Calculated properties

As measured, AgZn (Pm-3m) has a volume of 15.72 Å³/atom (diffraction). PET-MAD-S 1.6 (machine-learned potential) gives beta′-AgZn (space group No. 221) an average volume per atom of 16 Å3/atom.